First-principles data

r2SCAN run on Al7Ti8SbN16 (P-1), (011) surface finished: work function = 4.60 eV
PBEsol run on HfPtZn (Pnma), (102) surface finished: work function = 3.91 eV
RPBE run on (11-20) intermetallic PdAuSn₂ surface (P-3m1, no. 164) finished: work function = 4.25 eV
PBEsol run on (011) intermetallic Sc₅Pd₂Ga₅ surface (Immm, no. 71) finished: work function = 3.35 eV
r2SCAN run on (221) intermetallic Fe₂Ni₅Ga surface (Cmmm, no. 65) finished: work function = 4.93 eV
r2SCAN run on Hf3Zr2N4 (C2/m), (101) surface finished: work function = 2.87 eV
r2SCAN run on scandium hafnium nitride (ScHf₃N₄) (C2/m, no. 12), (101) surface finished: work function = 1.92 eV
r2SCAN run on iron aluminum germanide (Fe₃Al₂Ge) (P6₃/mmc, no. 194), (10-10) surface finished: work function = 4.61 eV
r2SCAN run on (210) B1 scandium monosulfide surface finished: work function = 2.65 eV
r2SCAN run on tungsten molybdenum silicide (W₂Mo₃Si₃) (Ibam, no. 72), (001) surface finished: work function = 4.32 eV
r2SCAN run on (10-10) intermetallic LaPd₅ surface (P6/mmm, no. 191) finished: work function = 3.07 eV
r2SCAN+rVV10 run on bismuth scandium telluride (BiSc₃Te₂) (R-3m, no. 166), (01-15) surface finished: work function = 2.98 eV
r2SCAN run on perovskite SrIrO3 (Pnma), (100) surface finished: work function = 5.16 eV; vs lab value: SrIrO3 (orthorhombic perovskite, Pnma): work function 5.3 eV (film, XPS secondary electron cut-off)
r2SCAN+rVV10 run on thorium germanide (Th₂Ge) (I4/mcm, no. 140), (312) surface finished: work function = 3.32 eV
r2SCAN run on (331) intermetallic FeCo surface (Fd-3m, no. 227) finished: work function = 4.45 eV
r2SCAN run on iron cobalt silicide (Fe₂Co₃Si) (P-3m1, no. 164), (11-20) surface finished: work function = 4.87 eV
r2SCAN run on (210) intermetallic LiWRu₂ surface (Fm-3m, no. 225) finished: work function = 4.03 eV
r2SCAN+rVV10 run on Ag3SnTe3 (R-3), (11-20) surface finished: work function = 4.95 eV
r2SCAN run on (111) intermetallic ZrPt₂Cu surface (P4/mmm, no. 123) finished: work function = 4.48 eV
r2SCAN run on (121) intermetallic Ho₂Tl₃ surface (P4/m, no. 83) finished: work function = 3.85 eV
r2SCAN run on Fe8Al (R-3), (11-26) surface finished: work function = 4.06 eV
r2SCAN+rVV10 run on (10-10) tungsten tetraboride surface (P6₃/mmc, no. 194) finished: work function = 5.45 eV
r2SCAN run on thallium telluride (Tl₃Te₂) (P-3m1, no. 164), (10-12) surface finished: work function = 3.97 eV
r2SCAN run on (211) intermetallic ErFeIr surface (Imma, no. 74) finished: work function = 3.65 eV